Calculations on cubic ZnTe2 [Pa-3] (temperature: 600, bands: hse06, carriers: electrons, doping: 19) with AMSET without the carriers' screening of phonons (r2SCAN's bands fitted to HSE06's, with spin-orbit coupling) yield a ratio of POP to total scattering rate for electrons in the pristine crystal at T = 600 K of 86 %, an intrinsic electron–polar-phonon scattering rate at 600 K of 82.0 per ps and a S (AMSET, n_e = 10¹⁹ cm⁻³, T = 600 K) of -382 μV K⁻¹. With anisotropic Eliashberg theory in r2SCAN, we obtain for rhombohedral Co3NiSi4 [R3] an anisotropic Eliashberg T_c (r2SCAN) of 0.0 K. Calculations on ScFe3Co4 [Im-3m] with r²SCAN yield an atomic volume of 12 Å^3/atom. Calculations on monoclinic Tm4B6O15 [C2/c] with r²SCAN yield a formation energy from the elements of -3.2 eV/atom. Calculations on trigonal Ge4Te5 [P-3m1] (non-spin-polarized) with r2SCAN+rVV10 yield a formation energy from the elements of 0.0 eV/atom. Calculations on rhombohedral RaNiO3 [R-3m] with r²SCAN yield a magnetic moment per atom of 0.0 μB/atom. With PBEsol, we obtain for CaTaN2 [R-3m] a formation energy from the elements of -1.4 eV/atom. Experimentally, CaTaN2 (R-3m) has a formation enthalpy of -643.7 kJ/mol, or -1.668 eV/atom (powder, high-temperature oxide melt drop solution calorimetry). Calculations on hexagonal CaMg4SnBi2 [P63/mmc] with r2SCAN's bands fitted to HSE06's (with spin-orbit coupling) yield an E_g of the adopted band structure in HSE06 with spin-orbit interaction of 0.35 eV.